When δ-AuSn is calculated with PET-MAD-S 1.6 (machine-learned potential) (remark: without LO-TO splitting), the highest phonon wavenumber at q = 0 (without LO–TO splitting) is 160 cm-1.
We ran PBEsol on KAcTe₂ (P6₃/mmc) (remark: without LO-TO splitting) and found that its highest phonon wavenumber at q = 0 (without LO–TO splitting) is 142 cm-1.
When WC-type niobium(III) nitride (P6̄m2) (uniaxial [112̄0] strain of -1%) is calculated with PBEsol (remark: without LO-TO splitting), the highest phonon wavenumber at q = 0 (without LO–TO splitting) is 550 cm-1.
When 1T-vanadium(IV) sulfide (P3̄m1) (+1.12% [112̄0]/[0001] shear strain) is calculated with HSE06+D3(BJ) (remark: without LO-TO splitting), the highest phonon wavenumber at q = 0 (without LO–TO splitting) is 443 cm-1. As measured, unstrained VS2 (P-3m1) has a highest zone-centre phonon of 390 cm⁻¹ (powder, 5 K, far-infrared absorption in a CsI pellet).